Calculated properties

crystal  symmetry  system  theory  remark  result  observed
orthorhombic Nb2B3  Cmcm  -  OFR2  -  density of states within about 0.2 eV of the Fermi level 0.277 states/eV per atom  -
rhombohedral CdCr2VO6  R3  R3 configuration, 100% heteroatomic pairs  r2SCAN+rVV10  -  net moment 0.70 μB per atom  -
cubic UPt4Cu  F-43m  -  PET-OMat-S (machine-learned potential)  -  volume 17.5 Å³ per atom  -
monoclinic C26H10F4S4  P21/c  external pressure of 1.5 GPa  PET-MAD-S 1.6+D3(BJ) (machine-learned potential)  without LO-TO splitting  top optical phonon 3244 cm⁻¹  -
hexagonal NiSn8  P-62m  -  PET-OMat-S (machine-learned potential)  -  energy of formation -0.02 eV per atom  -
trigonal Ga7AlSe5S3  P3m1  applied [1-100]–[11-20] shear of +2.25%  HSE06+D3  -  mean distance to the nearest neighbour 2.399 Å; shortest distance from Se to its first shell of neighbours 2.417 Å; longest distance from Se to its first shell of neighbours 2.445 Å  -
Na3NiO2  P42/mnm  -  r²SCAN  -  volume 15.1 Å³ per atom  -
orthorhombic Co3Ni3Ru2  Pmmm  -  HSE06  -  calculated band gap 0.00 eV  -
bixbyite yttrium(III) oxide  -  -  PBEsol  -  calculated smallest direct gap 4.135 eV  band gap 5.6 eV (approximate)
hexagonal ScV2B6  P63/mmc  -  PET-OMat-S (machine-learned potential)  -  volume 8.5 Å³ per atom  -
Pt2Mo-type VNi2  Immm  +3.6% biaxial strain in the (001) plane  r²SCAN  -  volume 11.6 Å³ per atom  unstrained VNi2 (Immm): volume 11.57 Å³/atom (diffraction)
tetragonal Zr2FeCo  P4/mmm  -  MACE-MPA-0 (machine-learned potential)  -  lowest optical phonon at the zone centre (negative if imaginary) 81.10 cm⁻¹  -
monoclinic C6H14O5  C2  external pressure of 4.5 GPa  HSE06+D3(BJ)  -  mean electron mass 3.01 electron masses  -
monoclinic Sc6S2Se2Te5  C2/m  -  LDA  -  calculated smallest direct gap 0.624 eV  -
trigonal beryllium telluride (BeTe)  P-3m1  -  SevenNet-0+D3(BJ) (machine-learned potential)  doubtful: it relaxed to a cell whose proportions differ from the given one's by over 8%  volume 21.9 Å³ per atom  -
trigonal YGaN2  P3m1  -  AM05  -  energy of formation -1.02 eV per atom  -
cubic CaPt4Ag  F-43m  -  r²SCAN  doubtful  density of states within about 0.2 eV of the Fermi level 0.495 states/eV per atom  -
orthorhombic BaCaMg4As4  Cmme  -  HSE06  -  energy of formation -0.97 eV per atom  -
rhombohedral MgCoNi3O8  R-3m  -  HSE06  -  density of states within about 0.4 eV of the Fermi level 0.359 states/eV per atom  -
trigonal Au3InBi  P3m1  +2% (0001) biaxial strain  PBEsol  doubtful  energy relative to the unstrained cell 6.766 meV/atom  -
rhombohedral Pb3SnMgTe5  R3m  -  LDA  -  calculated smallest direct gap 0.617 eV  -
tetragonal Co5Ni2  I4/mmm  external pressure of 2 GPa  PBEsol  -  lattice constant a 2.440 Å; lattice constant c 24.20 Å; density 9.502 g/cm³; mean distance to the nearest neighbour 2.438 Å; mean distance from the Co site to its 12 nearest neighbours 2.439 Å  -
hexagonal lanthanum(III) oxide  P-3m1  -  r2SCAN+SOC  doubtful  hole mass (harmonic mean over directions) 1.956 m_e  -
Cd8Al  I4/mmm  -  PET-OMat-S (machine-learned potential)  -  elastic constant C11 40.05 GPa; elastic constant C12 51.72 GPa; elastic constant C13 34.62 GPa; elastic constant C33 54.28 GPa; elastic constant C44 -4.43 GPa  -